Computed values

With r²SCAN, from the optical spectrum, we obtain for Mo3O7F2 (space group Amm2) (wavelength: 555, thickness: 200) a plasma energy of the free electrons of 3.37 eV. Calculations on Pd$_{2}$CuSn (space group P4/mmm) with r²SCAN, from the optical spectrum yield a plasma energy of the free electrons of 6.47 eV. Calculations on CaPd$_{2}$In (space group Fm-3m) with r²SCAN, from the optical spectrum yield a plasma energy of the free electrons of 6.90 eV. Calculations on BaSr2Hf6N9 (space group P-3m1) with r²SCAN, from the optical spectrum yield a plasma energy of the free electrons of 4.65 eV. Calculations on Tb$_{8}$P$_{2}$Se$_{7}$ (space group P-31m) with r²SCAN, from the optical spectrum yield a plasma energy of the free electrons of 3.62 eV. With r²SCAN, from the optical spectrum, we obtain for Sr$_{3}$FeWMoO$_{9}$ (space group P4mm) (wavelength: 555, thickness: 200) a plasma energy of the free electrons of 2.55 eV. With r²SCAN, from the optical spectrum, we obtain for ordered Ba$_{0.5}$Sr$_{0.5}$VO$_{3}$ (space group P6$_{3}$/mmc) a plasma energy of the free electrons of 1.61 eV. Calculations on Cu$_{24}$MgAl$_{7}$S$_{32}$ (space group P-43m) (wavelength: 555, thickness: 200) with r²SCAN, from the optical spectrum yield a plasma energy of the free electrons of 2.77 eV. With r²SCAN, from the optical spectrum, we obtain for Li$_{3}$BC$_{2}$ (space group C2/m) a plasma energy of the free electrons of 4.32 eV. With r²SCAN+rVV10, from the optical spectrum, we obtain for Sr$_{15}$LaBi$_{12}$Br$_{4}$ (space group Im-3m) a plasma energy of the free electrons of 2.24 eV. Calculations on Li$_{2}$Ca$_{6}$Sc$_{4}$O$_{11}$ (space group Pmmm) with r²SCAN, from the optical spectrum yield a plasma energy of the free electrons of 0.92 eV. Calculations on Be12SiB6 (space group Pmm2) with r²SCAN, from the optical spectrum yield a plasma energy of the free electrons of 4.04 eV. Calculations on CaAlZr$_{6}$N$_{8}$ (space group R3m) with r²SCAN, from the optical spectrum yield a plasma energy of the free electrons of 4.89 eV. Calculations on Sc3Zr3TaN8 (space group R-3m) with r²SCAN, from the optical spectrum yield a plasma energy of the free electrons of 4.58 eV. Calculations on NaInBi (space group P4/nmm) with r²SCAN+rVV10, from the optical spectrum yield a plasma energy of the free electrons of 4.56 eV. Calculations on AgAuHg (space group P3m1) (wavelength: 633, thickness: 10) with r²SCAN+rVV10, from the optical spectrum yield a plasma energy of the free electrons of 7.74 eV. With r²SCAN, from the optical spectrum, we obtain for Ba$_{4}$RuSi (space group P4/nmm) (wavelength: 633, thickness: 10) a plasma energy of the free electrons of 1.06 eV. Calculations on TiMoRe$_{2}$ (space group P4/mmm) with r²SCAN, from the optical spectrum yield a plasma energy of the free electrons of 5.42 eV. When NbN (Fm-3m) is measured, the plasma energy is 10.6 eV (film, ellipsometry). Calculations on cubic NbN with r²SCAN, from the optical spectrum yield a plasma energy of the free electrons of 10.01 eV. Calculations on Al$_{3}$Zr$_{10}$N$_{16}$ (space group R-3m) with r²SCAN, from the optical spectrum yield a plasma energy of the free electrons of 2.16 eV. Calculations on Ti$_{3}$O$_{4}$F (space group Immm) with r²SCAN, from the optical spectrum yield a plasma energy of the free electrons of 3.79 eV. Calculations on Pd$_{7}$Te$_{3}$ (space group C2/m) with r²SCAN, from the optical spectrum yield a plasma energy of the free electrons of 3.85 eV. Calculations on Sr$_{4}$La$_{5}$C$_{18}$ (space group P4/mmm) with r²SCAN, from the optical spectrum yield a plasma energy of the free electrons of 3.72 eV. Calculations on AsSe2 (space group P-3m1) with r²SCAN, from the optical spectrum yield a plasma energy of the free electrons of 4.40 eV. With r²SCAN+rVV10, from the optical spectrum, we obtain for LiMg$_{4}$Cu$_{4}$Ge$_{4}$ (space group Pmm2) a plasma energy of the free electrons of 4.93 eV. Calculations on Li$_{19}$Cu$_{2}$Zn$_{3}$Si$_{8}$ (space group R3m) with r²SCAN, from the optical spectrum yield a plasma energy of the free electrons of 3.27 eV. With PBEsol, from the optical spectrum, we obtain for SrLa$_{3}$Te$_{4}$ (space group Pm-3m) (wavelength: 555, thickness: 200) a plasma energy of the free electrons of 4.28 eV. Calculations on Pd$_{3}$PtAl$_{4}$ (space group I4/mmm) with r²SCAN, from the optical spectrum yield a plasma energy of the free electrons of 7.73 eV. With r²SCAN, from the optical spectrum, we obtain for Mg10Ti4TaCO9N5 (space group P3m1) a plasma energy of the free electrons of 2.72 eV. With r²SCAN, from the optical spectrum, we obtain for Hg$_{2}$In$_{3}$ (space group I-43d) a plasma energy of the free electrons of 3.60 eV. Calculations on LaCuPO (space group P4/nmm) with r²SCAN+rVV10, from the optical spectrum yield a plasma energy of the free electrons of 3.43 eV. With r²SCAN+rVV10, from the optical spectrum, we obtain for Ta3C2 (space group R-3m) a plasma energy of the free electrons of 5.33 eV.